Nb2TaN3 in No. 187 was studied in r²SCAN, where its heat of formation equals -1.37 eV/atom.

BaSrTi2O6 in No. 38 was studied in r²SCAN, where its heat of formation equals -3.43 eV/atom.

HfZrO4 in No. 7 was studied in r²SCAN (remark: doubtful: it includes the strain energy of another functional's geometry), where its heat of formation equals -3.86 eV/atom.

Within DFT-LDA, HfTiV2O8 in No. 44 is found to have a heat of formation of -3.10 eV/atom.

Within rSCAN, Pb2ZnS3 in No. 164 (remark: doubtful: it includes the strain energy of another functional's geometry) is found to have a heat of formation of -0.60 eV/atom.

Within PET-OMat-S (machine-learned potential), Co2HfPt2 in No. 139 is found to have a heat of formation of -0.38 eV/atom.

2H-SiC (initialized in the wurtzite phase) was studied in MS2 (remark: doubtful: it includes the strain energy of another functional's geometry), where its heat of formation equals -0.27 eV/atom. Experimentally, SiC (F-43m) has a formation enthalpy of -73.1 kJ/mol (give or take 0.033, at 298 K).

Mg2Zn3Se2Te3 in No. 160 was studied in GGA-PBEsol, where its heat of formation equals -0.61 eV/atom.

Within MACE-MPA-0 (machine-learned potential), AlHf2TaO8 in No. 82 is found to have a heat of formation of -3.37 eV/atom.

Within rev-vdW-DF2, MoSeTe in No. 6 is found to have a heat of formation of -0.45 eV/atom.

Within r²SCAN, Ge3SeTe2 in No. 12 is found to have a heat of formation of -0.03 eV/atom.

Within PET-OMat-S (machine-learned potential), ScAlN2 in P-6m2 is found to have a heat of formation of -1.45 eV/atom.

Mg3Cu3As4 in No. 215 was studied in AM05, where its heat of formation equals -0.12 eV/atom.

Within WC, BiNb2SbS4 in No. 164 (remark: doubtful: it includes the strain energy of another functional's geometry) is found to have a heat of formation of -0.97 eV/atom.

Within MACE-MPA-0 (machine-learned potential), SnZn3Hf4O12 in Im-3 is found to have a heat of formation of -2.73 eV/atom.

Within GGA-PBE, Ca7Ni4Ge13 in P4/m is found to have a heat of formation of -0.51 eV/atom.

Within DFT-LDA, Tl2IBr in P4/mmm is found to have a heat of formation of -0.85 eV/atom.

W2PtAl5 in No. 123 was studied in MACE-MPA-0 (machine-learned potential), where its heat of formation equals -0.15 eV/atom.

Within PET-OMAD-S (machine-learned potential), In4TeSeS2 in No. 156 (P3m1 ordered phase, 0% dissimilar pairs) (remark: doubtful: it includes the strain energy of another functional's geometry) is found to have a heat of formation of -0.43 eV/atom.

Cd4SSe3 in No. 156 was studied in DFT-LDA (remark: doubtful: it includes the strain energy of another functional's geometry), where its heat of formation equals -0.55 eV/atom.

Within GGA-PBEsol, Li2MgTl in No. 225 is found to have a heat of formation of -0.23 eV/atom.

Within WC, ilmenite-type NaNbO3 in R-3 (remark: doubtful: it includes the strain energy of another functional's geometry) is found to have a heat of formation of -2.58 eV/atom. Experiment gives NaNbO3 (Pbcm) a formation enthalpy of -1315.9 kJ/mol (298 K).

CsHgBr3 in No. 194 was studied in PET-OMat-S+D3(BJ) (machine-learned potential), where its heat of formation equals -1.26 eV/atom.

Within rSCAN, SrLaCuO4 in No. 63 (remark: doubtful: it includes the strain energy of another functional's geometry) is found to have a heat of formation of -2.52 eV/atom.